Computed values

Crystal, Space group, Case, Functional, Result, experiment
Li₂Zn₂W₂O₉, "P3̄c1, trigonal", -, r2SCAN+rVV10, "phonon thermal conductivity κph in the direction where it is highest, from the Boltzmann equation with r2SCAN at 300 K 2.01 W/(m K)", -
Fe₁₃Ga₃, "Amm2, orthorhombic", -, "phonons alone in PBEsol, with the spins held in order, at 300 K", mean free path of conduction electrons at 300 K limited by lattice vibrations alone 8.3 nm; phonon-limited electrical resistivity at 300 K 27.46 μΩ-cm, -
Sc₃TaRu₃, "R3m, rhombohedral", -, r²SCAN, magnetic moment per atom 0.0 μB per atom, -
GaSe₂, "P1̄, triclinic", -, "r2SCAN, of the electrons alone, at long wavelengths", birefringence δ 0.387; refr. index 2.584, -
ordered NaIn₀.₅Al₀.₅Te₂, "I4̄, tetragonal", -, HSE, cell volume per atom 36 Å3/atom, -
ordered AgGaTe₀.₅Se₁.₅, "C2, monoclinic", -, "AMSET without the carriers' screening of phonons (r2SCAN's bands fitted to HSE06's, with spin-orbit coupling)", "polar optical phonon (POP) fraction of intrinsic hole scattering at 600 K 94 %; best-to-worst-axis S²σ ratio at 600 K from AMSET, at the hole concentration that maximises the best-axis S²σ 1.1; doping-optimised p-type AMSET power factor along the most favourable axis at 600 K 9.1 μW/(cm K²); electrical conductivity σ computed with AMSET for 10¹⁹ cm⁻³ hole doping at 600 K 28 S/cm; AMSET-calculated mobility at 600 K for a hole concentration of 10¹⁹ cm⁻³ 17 cm² V⁻¹ s⁻¹", -
CaIr₂Ga₂, "Fddd, orthorhombic", -, r²SCAN, mass density 9.70 g/cm³; decomposition energy (negative if stable) -31 meV per atom; cohesive energy (E_coh) 5.06 eV/atom; D(EF) 0.07 per eV per atom, -
CdAlSbTe, "Pca2₁, orthorhombic", -, r²SCAN, computed direct band gap 1.57 eV, -
ZnIn₂SnAs₄, "I4̄2m, tetragonal", (103) surface, r²SCAN, γ_surf 0.7 J/m^2, -
LiCaAs, "Pnma, orthorhombic", -, vdW-DF-cx, cell volume per atom 20 Å3/atom, -
PbSnO₄, "P2₁2₁2, orthorhombic", -, r2SCAN+rVV10, mass density 8.51 g/cm³; cohesive energy (E_coh) 4.42 eV/atom, -
TlSe-type TlInTe₂, -, (100) surface, r2SCAN+rVV10, ionization potential (IP) 5.5 eV, -
Nb₅GaSb₂, "I4/mcm, tetragonal", (112) surface, r²SCAN, E_vac − EF 3.8 eV, -
Y₂Ni₂Ga, "Immm, orthorhombic", "(011) surface, no spin", r²SCAN, γ_surf 1.4 J/m^2, -
SrCa₄(PO₄)₃F, "P6₃, hexagonal", -, r²SCAN, compression modulus 93 GPa, -
YVO4, I41/amd, -, r2SCANh, cell volume per atom 13 Å3/atom, volume = 13.28 Å³/atom (diffraction)
beta-Li₃TaO₄, "C2/c, monoclinic", -, HSE, computed direct band gap 6.31 eV; bandgap calculated with spin–orbit coupling (SOC) 6.21 eV, smallest direct gap = 4.85 eV (diffuse reflectance)
Hg₂ZnS₃, "Cmc2₁, orthorhombic", -, "PBEsol, with the gap widened to HSE06's", optical dielectric constant ε∞ with the gap opened to match HSE06 6.9; static dielectric constant with the band gap corrected to the HSE06 value 14.5, -
TaBO4, I41/amd, -, r²SCAN, cell volume per atom 9 Å3/atom, volume = 8.82 Å³/atom (diffraction)
AgGaTe₂, "I4̄2d, tetragonal", -, HSE06+D3, computed direct band gap 1.39 eV; mass density 6.15 g/cm³; decomposition energy (negative if stable) -19 meV per atom, "band gap = 1.32 eV (chalcopyrite, 298 K, direct), density = 6.05 g/cm³ (chalcopyrite, X-ray)"
MgPt7, Fm-3m, -, r2SCAN+rVV10, compression modulus 252 GPa, -
LaZrO2N, Pnma, -, r²SCAN, shear modulus μ 94 GPa; Young's modulus 240 GPa, -
La₆Ge₂AsTe₃, "C2/m, monoclinic", -, r2SCAN+rVV10, compression modulus 61 GPa, -
LiCaP, "Pnma, orthorhombic", -, Boltzmann equation in r2SCAN, coherence fraction κC/(κP + κC) at 300 K from r2SCAN BTE calculations 4.00 %; highest-to-lowest directional ratio of lattice thermal conductivity κl at 300 K obtained by solving the BTE with r2SCAN force constants 1.66; minimum over directions of the lattice thermal conductivity κl at 300 K from r2SCAN Boltzmann transport 3.48 W/(m K); mean phonon Γ/ω at 300 K (r2SCAN BTE) 1.50 %; orientationally averaged κ_lat at 300 K from r2SCAN 4.69 W/(m K), -
ordered Hg₀.₂₅Cd₀.₇₅Te, "P4̄3m, cubic", -, Boltzmann equation in r2SCAN+rVV10, "coherence fraction κC/(κP + κC) at 300 K from r2SCAN BTE calculations 8.00 %; highest-to-lowest directional ratio of lattice thermal conductivity κl at 300 K obtained by solving the BTE with r2SCAN force constants 1.00; minimum over directions of the lattice thermal conductivity κl at 300 K from r2SCAN Boltzmann transport 1.24 W/(m K); mean phonon Γ/ω at 300 K (r2SCAN BTE) 4.10 %; r²SCAN+rVV10 κl,avg at T = 300 K 1.24 W/(m K)", -
Y₃RuO₆, "R3̄, rhombohedral", -, r²SCAN, mass density 5.92 g/cm³; cohesive energy (E_coh) 6.71 eV/atom, -
tetragonal BiOCl, P4/nmm, "temperature: 300, mass of: Cl, mass: 126.9", "Boltzmann equation in r2SCAN+rVV10, with Cl's mass set to 126.9", "relative coherence contribution to the lattice thermal conductivity at 300 K (BTE, r2SCAN, one element's mass changed) 3.74 %; relative weight of four-phonon processes in the scattering of heat-conducting phonons at 300 K after changing the mass of one atomic species (r2SCAN Boltzmann transport) 15.5 %; phonon MFP at 50% κL accumulation at 300 K from the r2SCAN BTE with the atomic mass of one element modified 22.2 nm; κL along a at 300 K (BTE, r2SCAN, one element's mass modified) 5.29 W/(m K); κL along b at 300 K (r2SCAN, phonon BTE, modified mass for one element) 5.29 W/(m K); κL along c at 300 K (r2SCAN BTE, mass of one atomic species changed) 1.17 W/(m K)", -
Sr₃V₂O₈, "Cmce, orthorhombic", -, HSE, magnetic moment per atom 0.0 μB per atom, -
ScIn₃S₆, "R3, rhombohedral", -, r2SCAN+rVV10, mass density 4.42 g/cm³; decomposition energy (negative if stable) 28 meV per atom; cohesive energy (E_coh) 4.15 eV/atom, -
Sc₂MoO₆, "P4₂/mnm, tetragonal", -, r²SCAN, magnetic moment per atom 0.0 μB per atom, -
NdAgAs₂, "P4/nmm, tetragonal", -, r²SCAN, cell volume per atom 22 Å3/atom, NdAgAs2 (Pmmn): volume = 21.34 Å³/atom (diffraction)
In₂HfS₃, "P2₁/m, monoclinic", -, rev-vdW-DF2, cell volume per atom 25 Å3/atom, -